Calculated properties

Within SevenNet-l3i5 (machine-learned potential), GaP (remark: without LO-TO splitting) is found to have a top optical phonon of 290 cm-1. Experiment gives GaP (F-43m) a highest zone-centre phonon of 366 cm⁻¹ (300 K, infrared reflectivity). MoRuSiGe (Pmm2) was studied in PET-OMat-S (machine-learned potential) (remark: without LO-TO splitting), where its top optical phonon equals 330 cm-1. Within DFT (PBE), MoP (P-6m2) (+1% biaxial strain in the (10-10) plane) (remark: without LO-TO splitting) is found to have a top optical phonon of 390 cm-1. In the lab, unstrained MoP (P-6m2) shows a highest zone-centre phonon of 409 cm⁻¹ (single crystal, Raman at room temperature). Within PET-OMat-S (machine-learned potential), a 2D form of Sb2Te3 (biaxially strained in plane by +2%) (remark: without LO-TO splitting) is found to have a top optical phonon of 159 cm-1. Within DFT (PBEsol), Al4PSb3 (P-4m2) (remark: without LO-TO splitting) is found to have a top optical phonon of 376 cm-1. InN (+2.4% (0001) biaxial strain, out-of-plane dimension fixed) was studied in GFN1-xTB (tight binding) (remark: without LO-TO splitting), where its top optical phonon equals 409 cm-1. When InN (F-43m) is measured, the highest zone-centre phonon is 457 cm⁻¹ (film, Raman scattering). Within DFT (PBEsol), tetragonal BaTiO3 (P4mm) (+0.5% biaxial strain in the (100) plane) (remark: without LO-TO splitting) is found to have a top optical phonon of 525 cm-1. In experiments on unstrained BaTiO3 (tetragonal perovskite, P4mm), the highest zone-centre phonon is 520 cm⁻¹ (powder, 300 K, Raman spectroscopy). PbCu2GeS4 (I-4) ((001) biaxial strain, ε = -1.2%) was studied in DFT (PBEsol) (remark: without LO-TO splitting), where its top optical phonon equals 346 cm-1. Within DFT (PBE), Al2Ga3P5 (R3m) (remark: without LO-TO splitting) is found to have a top optical phonon of 453 cm-1. CsGeBrI2 (P4/mmm) (lattice parameters set to CsGeClI2 values) was studied in DFT (PBEsol) (remark: without LO-TO splitting), where its top optical phonon equals 117 cm-1. GaBNP (P3m1) (under 5 GPa) was studied in PET-OMAD-S+D3(BJ) (machine-learned potential) (remark: without LO-TO splitting), where its top optical phonon equals 908 cm-1. Nb2HfCN2 (P3m1) was studied in SevenNet-0 (machine-learned potential) (remark: without LO-TO splitting), where its top optical phonon equals 542 cm-1. CoPdB (Ima2) was studied in PET-OMat-S (machine-learned potential) (remark: without LO-TO splitting), where its top optical phonon equals 461 cm-1. Within PBE+D3(BJ), GaAlP2 (P3m1) (at 1 GPa) (remark: without LO-TO splitting) is found to have a top optical phonon of 452 cm-1. Within rev-vdW-DF2, CdCl2-type NiCl2 (R-3m) (remark: without LO-TO splitting) is found to have a top optical phonon of 260 cm-1. Li6O2ClBr (P4/mmm) ((001) biaxial strain, ε = -2%) was studied in DFT (PBEsol) (remark: without LO-TO splitting), where its top optical phonon equals 584 cm-1. Within PBE+D3(BJ), CuSe (P4/nmm) ((001) biaxial strain, ε = +2.4%) (remark: without LO-TO splitting) is found to have a top optical phonon of 235 cm-1. In the lab, unstrained CuSe (hexagonal CuSe, P63/mmc) shows a highest zone-centre phonon of 262 cm⁻¹ (powder, micro-Raman spectroscopy). B3AlN4 (P-43m) was studied in DFT (PBEsol) (remark: without LO-TO splitting), where its top optical phonon equals 1019 cm-1. CoAg (Pmmn) (lattice parameters set to AgAl values) was studied in DFT (PBE) (remark: without LO-TO splitting), where its top optical phonon equals 203 cm-1. Within SCC-DFTB (tight binding), Si-III (remark: without LO-TO splitting) is found to have a top optical phonon of 468 cm-1. Experimentally, Si (Fd-3m) has a highest zone-centre phonon of 520 cm⁻¹ (Raman scattering). 2H delafossite GaCuO2 was studied in DFT (PBEsol) (remark: without LO-TO splitting), where its top optical phonon equals 749 cm-1. Experimentally, GaCuO2 (rhombohedral delafossite, R-3m) has a highest zone-centre phonon of 729 cm⁻¹ (Raman spectroscopy). OsCa2H6 (Fm-3m) ((110) biaxial strain, ε = +1%) was studied in DFT (PBEsol) (remark: without LO-TO splitting), where its top optical phonon equals 1929 cm-1. Within DFT (PBEsol), Zr4CP4 (I4/mmm) (remark: without LO-TO splitting) is found to have a top optical phonon of 405 cm-1. Within PET-MAD-S 1.6 (machine-learned potential), Ca3PbF8 (Cmmm) (remark: without LO-TO splitting) is found to have a top optical phonon of 370 cm-1. Within DFT (PBEsol), CsCl-type NiTi (under 9 GPa) (remark: without LO-TO splitting) is found to have a top optical phonon of 237 cm-1. Within DFT (PBEsol), InAlSc2N4 (Pmm2) (remark: without LO-TO splitting) is found to have a top optical phonon of 659 cm-1. ZrHfSr2O6 (Amm2) was studied in SevenNet-l3i5 (machine-learned potential) (remark: without LO-TO splitting), where its top optical phonon equals 747 cm-1. HfSSe (P21/m) (-1.6% uniaxial strain along [001]) was studied in r²SCAN+rVV10 (remark: without LO-TO splitting), where its top optical phonon equals 318 cm-1. hexagonal diamond Sn (P63/mmc) was studied in PET-OMat-S (machine-learned potential) (remark: without LO-TO splitting), where its top optical phonon equals 180 cm-1. When Sn (beta-Sn, body-centred tetragonal, I41/amd) is measured, the highest zone-centre phonon is 125.1 cm⁻¹ (300 K, Raman scattering). Within DFT (PBEsol), Al2O3 (R3m) ((0001) biaxial strain, ε = -0.75%) (remark: without LO-TO splitting) is found to have a top optical phonon of 869 cm-1. As measured, unstrained Al2O3 (corundum, R-3c) has a highest zone-centre phonon of 751 cm⁻¹ (ceramic, Raman backscattering). layered hexagonal AlN ((10-10) biaxial strain, ε = -1.5%) was studied in r2SCAN meta-GGA (remark: without LO-TO splitting), where its top optical phonon equals 724 cm-1. Measurements on AlN (F-43m) find a highest zone-centre phonon of 646 cm⁻¹ (film, infrared spectroscopic ellipsometry). Within DFT (PBEsol), Re2Si (I4/mmm) (remark: without LO-TO splitting) is found to have a top optical phonon of 345 cm-1.